crystal	space group	case	lab value	functional	result
Ca₂NiPd	Immm, no. 71	-	-	PBEsol	volume per atom 20.0 Å3/atom
SiC	Imm2, no. 44	+2.25% biaxial strain in the (010) plane	-	GFN1-xTB (tight binding)	energy difference ΔE with respect to the unstrained lattice 14.69 meV atom⁻¹; mean biaxial stress (tension positive) 8.728 GPa
AlAs	P4₂/mnm, no. 136	-1.2% uniaxial strain along [110]	unstrained AlAs (F-43m): band gap = 2.16 eV	r2SCAN	computed Eg 1.72 eV
Sr₄Sb₂O	I4mm, no. 107	+2.4% biaxial strain in the (001) plane	-	r2SCAN	energy difference ΔE with respect to the unstrained lattice 9.580 meV atom⁻¹; mean biaxial stress (tension positive) 2.048 GPa
zinc-blende CdSe	F-43m	-2.4% uniaxial strain along [111]	-	r2SCAN	energy difference ΔE with respect to the unstrained lattice 3.224 meV atom⁻¹; uniaxial stress (tension positive) -1.370 GPa
Sc2Se2Te	Immm	-	-	r2SCAN	volume per atom 27.1 Å3/atom
CdO	P3m1, no. 156	-	CdO (Fm-3m): smallest direct gap = 2.26 eV (polycrystal, optical, degenerate n-type, annealed at 900 C, Burstein-shifted, photocurrent spectroscopy)	PBE0	computed minimum vertical band gap 1.659 eV
YIr₂Al₃	P6/mmm, no. 191	-	-	r2SCAN	a-axis length 5.390 Å; lattice constant c 4.065 Å; crystallographic density Dx 8.997 g/cm3; average nearest-neighbor distance ⟨dNN⟩ 2.652 Å
Ba₄SbTe₂Cl	I4/mmm, no. 139	-	-	AM05	volume per atom 41.3 Å3/atom
MgCdPt₂In₂	P4̄m2, no. 115	+2% biaxial strain in the (001) plane, other dimensions held	-	PET-OMAD-S (machine-learned potential)	lowest Γ-point phonon frequency excluding acoustic modes (imaginary reported as negative) 65.74 1/cm
KLi₂SbSe₂S₂	Fmm2, no. 42	-	-	r2SCAN+D3(BJ)	formation energy per atom -1.03 eV per atom
wurtzite HgS	-	-	HgS (cinnabar (alpha), P3121): band gap = 2.1 eV (direct)	HSE06+D3(BJ)	computed minimum vertical band gap 0.491 eV